Simulation summary

PET-MAD-S 1.6 (machine-learned potential) run on SnSi5 (I-4m2) finished: ΔEf = 0.09 eV atom⁻¹
DFT-PBEsol run on niobium metal (Nb), 8 GPa finished: mean density of states in a window of roughly ±0.2 eV centred on EF = 1.462 states/eV per atom, average electron speed at the Fermi level = 5.840 10⁵ m/s
DFT-PBEsol run on mercury(II) hydride (HgH₂) (P4₂/mnm) finished: G_VRH = 6.38 GPa, E_VRH = 16.56 GPa, c11 = 17.05 GPa, c12 = 13.47 GPa, c13 = 9.86 GPa
DFT-PBEsol run on AlBP₂ (P3m1) finished: average volume per atom = 15.8 A^3/atom
DFT-PBE run on Ruddlesden-Popper strontium orthotitanate (I4/mmm), 8 GPa finished: calculated min. direct gap = 2.234 eV
mBJ run on Co₄GeSi₃ (R3) finished: calculated energy band gap = 0.00 eV
DFT-PBEsol run on platinum monosulfide (PtS) (P4₂/mmc), 4 GPa finished: average volume per atom = 17.8 A^3/atom [experiment: PtS (P42/mmc) at ambient pressure: volume 18.36 Å³/atom (diffraction)]
DFT-PBEsol run on SrMg2Sb2 (P-3m1), on the lattice of SrMg2Bi2 finished: ε(0) = 17.2
PBE0@PBE run on KLi₂Sb (Fm3̄m) finished: calculated energy band gap = 2.69 eV
PET-OMAD-S (machine-learned potential) run on Ba₂CuO₂I (R3̄m) finished: c44 = 10.72 GPa, Poisson's ratio from the Hill-averaged bulk and shear moduli = 0.355, speed of sound (longitudinal, polycrystalline) = 3.382 km s⁻¹, transverse acoustic velocity vT in polycrystalline form = 1.605 km s⁻¹, Debye temperature from elastic constants = 179.1 K
DFT-PBEsol run on LiPt₇ (Fm3̄m) finished: electrical resistivity at 300 K = 9.6 uOhm cm
DFT-PBEsol run on gallium(III) phosphide (GaP) finished: density ρ = 4.165 g/cm^3, avg. NN distance rNN = 2.354 Å, length of lattice vector a = 5.435 Å, mean distance d_avg of the 4 nearest atoms from the P site = 2.354 Å [experiment: density 4130 kg/m³ (cubic -43m), a = 5.45 Å (zincblende, table headed low temperature)]
HSE06@PBE run on InGaN₂ (I4̄2d) finished: calculated min. direct gap = 1.476 eV [experiment: In0.5Ga0.5N (alloy, wurtzite, P63mc): band gap 1.75 eV (film, 295 K, optical absorption)]
DFT-PBEsol run on antifluorite sodium selenide (Fm3̄m) finished: average volume per atom = 26.0 A^3/atom [experiment: volume 26.31 Å³/atom (diffraction)]
DFT (LDA) run on antifluorite lithia, +1% biaxial strain parallel to (001) finished: average volume per atom = 7.7 A^3/atom [experiment: unstrained Li2O (Fm-3m): volume 8.19 Å³/atom (diffraction)]
DFT-PBEsol run on L12 PtCu₃ finished: length of lattice vector a = 3.667 Å, density ρ = 12.99 g/cm^3, avg. NN distance rNN = 2.593 Å, distance from copper to the closest atom in its first coordination shell = 2.593 Å, longest Cu bond length in the first coordination shell = 2.593 Å [experiment: a = 3.682 Å (ordered Cu3Au type)]
DFT-PBEsol run on 1T-palladium ditelluride finished: mean density of states in a window of roughly ±0.2 eV centred on EF = 0.479 states/eV per atom, average electron speed at the Fermi level = 6.661 10⁵ m/s, intraband plasma frequency ωp (isotropic average) = 5.760 eV, unscreened plasma energy in the basal plane = 5.947 eV, unscreened plasma frequency along c = 5.366 eV, ρ × λ (directional average) = 12.50 10⁻¹⁶ Ω m² [experiment: plasma energy 4.5 eV (roughly, in the basal plane, at a low temperature, from the optical conductivity's spectral weight, on a single crystal), plasma energy 4.5 eV (in the basal plane, 10 K, infrared reflectivity)]
LDA (VWN) run on In₂GaP₂As (I4̄m2) finished: calculated energy band gap = 0.24 eV
WC run on AuGa2 (Fm-3m) (remark: without LO-TO splitting) finished: highest phonon wavenumber at q = 0 (without LO–TO splitting) = 151 1/cm
DFT-PBEsol run on γ-MoC (P-6m2), at 15 GPa finished: electrical resistivity at 300 K = 6.5 uOhm cm [experiment: MoC (hexagonal) at ambient pressure: resistivity 50 μΩ cm]
PBE+D4 run on gallium(III) arsenide (GaAs), -3% biaxial strain parallel to (001) finished: calculated min. direct gap = 0.583 eV [experiment: unstrained GaAs (zincblende, F-43m): band gap 1.4 eV]
DFT-PBEsol run on KNaI₂ (P4/mmm) finished: G_VRH = 7.21 GPa, E_VRH = 18.53 GPa, maximum zone-centre phonon frequency ω_max of the modelled cell = 138.2 1/cm, enthalpy of mixing ΔH_mix from the Fm3̄m end members NaI and KI = 28.94 meV per atom, Poisson's ratio from the Hill-averaged bulk and shear moduli = 0.285, speed of sound (longitudinal, polycrystalline) = 2.643 km s⁻¹
GFN1-xTB (tight binding) run on 2H-silicon carbide, +1% biaxial strain parallel to (0001) finished: average volume per atom = 11.5 A^3/atom [experiment: unstrained SiC (P63mc): volume 10.34 Å³/atom (diffraction)]
DFT-r2SCAN run on wurtzite beryllium telluride (P6₃mc) finished: average volume per atom = 22.7 A^3/atom